Calculated properties

* PbGe7 (#156): GFN1-xTB (tight binding) (remark: without LO-TO splitting) highest phonon wavenumber at q = 0 (without LO–TO splitting) 224 cm⁻¹
* ZrVN2 (#164), -3% biaxial strain in the (0001) plane: PBEsol (remark: without LO-TO splitting) highest phonon wavenumber at q = 0 (without LO–TO splitting) 622 cm⁻¹
* Al4TeSSe2, sheet: PBEsol (remark: without LO-TO splitting) highest phonon wavenumber at q = 0 (without LO–TO splitting) 455 cm⁻¹
* 2H-gallium arsenide, +2.4% biaxial strain in the (0001) plane: PET-OMat-S+D3(BJ) (machine-learned potential) (remark: without LO-TO splitting) highest phonon wavenumber at q = 0 (without LO–TO splitting) 252 cm⁻¹; vs experimental value: GaAs (P63mc): highest zone-centre phonon = 267 cm⁻¹ (nanostructure, Raman scattering at room temperature)
* InGa2As2Sb (I-4m2), +3.6% shear strain between [110] and [001]: PBEsol (remark: without LO-TO splitting) highest phonon wavenumber at q = 0 (without LO–TO splitting) 238 cm⁻¹
* β-gallium(II) sulfide (#194): vdW-DF-C09 (remark: without LO-TO splitting) highest phonon wavenumber at q = 0 (without LO–TO splitting) 363 cm⁻¹; vs experimental value: highest zone-centre phonon = 360.7 cm⁻¹ (β, 293 K, A1g, Raman-active modes, Raman scattering)
* alpha-germanium telluride, -1.6% biaxial strain in the (0001) plane: PET-MAD-S 1.6 (machine-learned potential) (remark: without LO-TO splitting) highest phonon wavenumber at q = 0 (without LO–TO splitting) 156 cm⁻¹; vs experimental value: unstrained GeTe (rhombohedral, R3m): highest zone-centre phonon = 122 cm⁻¹ (A1 mode, Raman)
* ordered AlP0.5As0.5 (#160), +2.4% biaxial strain in the (0001) plane: GFN1-xTB (tight binding) (remark: without LO-TO splitting) highest phonon wavenumber at q = 0 (without LO–TO splitting) 386 cm⁻¹